Calculations on trigonal NbMo3S6Se2 in #156 with GFN1-xTB (tight binding) yield a density of states within about 0.4 eV of the Fermi level of 0.258 states/eV per atom. With DFT-PBE, we obtain for tetragonal InNaO in #123 a density of states within about 0.4 eV of the Fermi level of 0.225 states/eV per atom. Calculations on monoclinic WMo3Se3Te5 in #6 (+3% biaxial strain parallel to (001)) with PBE+D3(BJ) yield a density of states within about 0.4 eV of the Fermi level of 0.357 states/eV per atom, an energy relative to the unstrained cell of 20.40 meV/atom and a mean in-plane stress, positive in tension of 4.692 GPa. Calculations on hexagonal NbMo2TaS8 in #187 (P = 1 GPa) with PBE+D3(BJ) (remark: doubtful) yield a density of states within about 0.4 eV of the Fermi level of 0.344 states/eV per atom. Calculations on monoclinic Zr5TiN6 in #12 (+3% [001] uniaxial strain) with DFT (LDA) yield a density of states within about 0.4 eV of the Fermi level of 0.349 states/eV per atom, an energy relative to the unstrained cell of 11.48 meV/atom and a uniaxial stress, positive in tension of 11.04 GPa. With DFT-r2SCAN, we obtain for orthorhombic TiCr2NbO8 in #65 (constrained to the TiRu2NbO8 lattice) a density of states within about 0.4 eV of the Fermi level of 0.219 states/eV per atom, a spin polarisation near the Fermi level of 99.99 % and a largest spin moment on one atom of 2.159 μB. Calculations on ZrTi7N8 in P2/m with LAK yield a density of states within about 0.4 eV of the Fermi level of 0.385 states/eV per atom. Calculations on Nb2CN in Cmmm (P4/mmm order) with DFT-PBEsol yield a density of states within about 0.4 eV of the Fermi level of 0.417 states/eV per atom and an energy relative to the Amm2 order of 3.985 meV/atom. With DFT-PBEsol, we obtain for orthorhombic Fe3PtNi8 in #47 a density of states within about 0.4 eV of the Fermi level of 0.904 states/eV per atom, a spin polarisation near the Fermi level of -55.44 % and a largest spin moment on one atom of 2.895 μB. Calculations on hexagonal W3AlC2 in #194 with DFT-PBE yield a density of states within about 0.4 eV of the Fermi level of 0.671 states/eV per atom, a shear modulus (Hill average) of 100.6 GPa, a Young's modulus (Hill average) of 264.6 GPa, an elastic constant C11 of 372.4 GPa, an elastic constant C12 of 162.9 GPa and an elastic constant C13 of 176.8 GPa. With r²SCAN+D3(BJ), we obtain for orthorhombic NbMo3S8 in #25 (-2.4% biaxial strain parallel to (010)) a density of states within about 0.4 eV of the Fermi level of 0.237 states/eV per atom, an energy relative to the unstrained cell of 19.20 meV/atom and a mean in-plane stress, positive in tension of -7.160 GPa. With DFT (LDA), we obtain for orthorhombic Mo2C in #60 (-1% biaxial strain parallel to (001)) a density of states within about 0.4 eV of the Fermi level of 0.537 states/eV per atom, an energy relative to the unstrained cell of 4.527 meV/atom and a mean in-plane stress, positive in tension of -6.223 GPa. Calculations on NbMoSe2S2 in P3m1 (P3m1 order with 40% unlike pairs) with PBE+D3(BJ) yield a density of states within about 0.4 eV of the Fermi level of 0.378 states/eV per atom. With DFT (LDA), we obtain for monoclinic AuAg2Cu2In7 in #3 (-1% biaxial strain parallel to (001)) a density of states within about 0.4 eV of the Fermi level of 0.359 states/eV per atom. With DFT (LDA), we obtain for orthorhombic SbB2N3 in #63 a density of states within about 0.4 eV of the Fermi level of 0.311 states/eV per atom. With DFT-r2SCAN, we obtain for tetragonal Sr3Hf2TaO9 in #123 a density of states within about 0.4 eV of the Fermi level of 0.145 states/eV per atom. With DFT-PBEsol, we obtain for monoclinic CoSb2 in #14 a density of states within about 0.4 eV of the Fermi level of 0.275 states/eV per atom and an energy relative to the Pnnm structure of -10.35 meV/atom. Calculations on orthorhombic HfTiNbN3 in #65 with DFT-r2SCAN yield a density of states within about 0.4 eV of the Fermi level of 0.430 states/eV per atom. With DFT-PBEsol, we obtain for monoclinic SbSn2 in #3 (constrained to the PbSn2 lattice) (remark: doubtful) a density of states within about 0.4 eV of the Fermi level of 0.530 states/eV per atom. With DFT-PBEsol, we obtain for Mo3Ru3Al5 in Cm (+2.4% biaxial strain in the (001) plane) a density of states within about 0.4 eV of the Fermi level of 0.748 states/eV per atom, an energy relative to the unstrained cell of 9.814 meV/atom and a mean in-plane stress, positive in tension of 4.075 GPa. With DFT-PBEsol, we obtain for PtMnSb in I-4m2 (remark: not the ground state) a density of states within about 0.4 eV of the Fermi level of 0.485 states/eV per atom and a largest spin moment on one atom of 3.883 μB. In the lab, PtMnSb (F-43m) shows an ordered moment of 4.02 μB (for Mn, XMCD sum rules). With PW91, we obtain for simple cubic Ge a density of states within about 0.4 eV of the Fermi level of 0.492 states/eV per atom and a highest zone-centre vibration of the computed cell of 159.0 cm⁻¹. With DFT-r2SCAN, we obtain for monoclinic Li3V2SbO6 in #12 (remark: doubtful) a density of states within about 0.4 eV of the Fermi level of 0.310 states/eV per atom and a spin polarisation near the Fermi level of 100 %. Calculations on hexagonal CaMg14Nb in #187 (+1.6% biaxial strain parallel to (0001)) with r²SCAN+D3(BJ) yield a density of states within about 0.4 eV of the Fermi level of 0.561 states/eV per atom, an energy relative to the unstrained cell of 3.621 meV/atom and a mean in-plane stress, positive in tension of 1.540 GPa. Calculations on orthorhombic ZrNb5N6 in #65 (P = 12 GPa) with TPSS yield a density of states within about 0.4 eV of the Fermi level of 0.422 states/eV per atom. With DFT-PBEsol, we obtain for monoclinic Ag2PbTe3 in #9 a density of states within about 0.4 eV of the Fermi level of 0.489 states/eV per atom. With DFT-PBE, we obtain for tetragonal TaVO4 in #113 a density of states within about 0.4 eV of the Fermi level of 0.317 states/eV per atom, a spin polarisation near the Fermi level of 97.69 % and a largest spin moment on one atom of 1.720 μB. With DFT-PBEsol, we obtain for L10 CoPd (nonmagnetic calculation) a density of states within about 0.4 eV of the Fermi level of 2.466 states/eV per atom. Calculations on monoclinic Ni5Ge3 in #15 (-2% biaxial strain parallel to (100)) with optB86b-vdW yield a density of states within about 0.4 eV of the Fermi level of 0.516 states/eV per atom. Calculations on Mo6Co7 mu phase (-0.8% biaxial strain parallel to (0001)) with WC yield a density of states within about 0.4 eV of the Fermi level of 1.159 states/eV per atom, a spin polarisation near the Fermi level of -4.35 % and a largest spin moment on one atom of 0.871 μB. Calculations on orthorhombic Mo3SnS8 in #44 (+2.25% equibiaxial strain in (010), other strain components zero) with DFT (LDA) yield a density of states within about 0.4 eV of the Fermi level of 0.235 states/eV per atom. Calculations on tetragonal MnFe2Ni9 in #123 (+1.6% biaxial strain parallel to (001)) with DFT-PBEsol yield a density of states within about 0.4 eV of the Fermi level of 0.810 states/eV per atom, a spin polarisation near the Fermi level of -37.02 %, a largest spin moment on one atom of 3.160 μB, an energy relative to the unstrained cell of 4.050 meV/atom and a mean in-plane stress, positive in tension of 4.013 GPa.